First-principles data

compound	symmetry	system	observed	functional	result
In2CoSn	P63/mmc	-	-	DFT (LDA)	density of electronic states g(E) within roughly 0.2 eV on either side of the Fermi level 0.648 states/eV per atom; near-EF spin polarization -9.96 %; largest on-site spin moment 0.810 μB
hexagonal MnCoGe	P6_3/mmc	-	ordered moment = 2.4 μB (hexagonal Ni2In-type, for Mn, NMR)	PBEsol+SOC	density of electronic states g(E) within roughly 0.2 eV on either side of the Fermi level 0.832 states/eV per atom; largest on-site spin moment 2.893 μB; largest absolute orbital contribution to an atom's magnetic moment 0.020 μB
L12 ZrPt3	Pm-3m	-	-	rSCAN	density of electronic states g(E) within roughly 0.2 eV on either side of the Fermi level 0.144 states/eV per atom
MoPt2-type VPt2	Immm	-2.25% biaxial strain in the (010) plane, other dimensions held	-	r²SCAN+SOC	density of electronic states g(E) within roughly 0.2 eV on either side of the Fermi level 0.617 states/eV per atom; ⟨vF⟩ 5.003 10⁵ m/s; ΔE vs. the undeformed cell 28.50 meV/atom; mean in-plane stress σ∥ (positive = tensile) -15.00 GPa
La2Pt4ZnAg3	C222	+1% biaxial strain in the (100) plane	-	rev-vdW-DF2	density of electronic states g(E) within roughly 0.2 eV on either side of the Fermi level 0.368 states/eV per atom
ZrNiCuSi2	I-4m2	-2.4% uniaxial strain along [100]	-	hybrid DFT (HSE06)	density of electronic states g(E) within roughly 0.2 eV on either side of the Fermi level 0.199 states/eV per atom; ΔE vs. the undeformed cell 5.154 meV/atom; uniaxial normal stress (compression negative) -4.843 GPa
CaAuAl	P-62m	on the lattice of CaCuAl	-	DFT-PBEsol	density of electronic states g(E) within roughly 0.2 eV on either side of the Fermi level 0.569 states/eV per atom
Nb3Au	Pm-3n	+3% biaxial strain in the (111) plane, other dimensions held	-	DFT (LDA)	density of electronic states g(E) within roughly 0.2 eV on either side of the Fermi level 1.471 states/eV per atom; ΔE vs. the undeformed cell 40.29 meV/atom; mean in-plane stress σ∥ (positive = tensile) 11.73 GPa